Calculated properties

Calculations on V6Sn2O in No. 164 (with the lattice vectors of Ti6Sn2O) with r²SCAN yield a theoretical band gap of 0.00 eV.
Calculations on InGaAlP3 in No. 9 with vdW-DF-cx yield a theoretical smallest direct gap of 1.680 eV.
With DD-r²SCANH, we obtain for chalcopyrite MgSiP2 (uniaxially strained by -0.75% along [001]) a theoretical band gap of 2.11 eV. In the lab, unstrained MgSiP2 (I-42d) shows a band gap of 2.2 eV.
Calculations on YGaN2 in No. 115 (uniaxially strained by +1% along [100]) with r²SCAN yield a volume of 14.7 Å³/atom.
Calculations on AlGeO3 in No. 162 with GGA-PBEsol yield a hole mass (harmonic mean over directions) of 0.644 m_e, a shear modulus (Hill average) of 70.95 GPa, a Young's modulus (Hill average) of 181.3 GPa, an elastic constant C11 of 310.3 GPa and an elastic constant C12 of 86.83 GPa.
Calculations on Hf2N2S in No. 71 (uniaxially strained by -3.6% along [010]) with GGA-PBEsol yield a theoretical smallest direct gap of 2.201 eV.
With HSE, we obtain for CaLi2Zn2 in No. 139 a volume of 21.0 Å³/atom.
Calculations on Ca2CdO3 in No. 164 with MGGAC yield a theoretical band gap of 3.24 eV.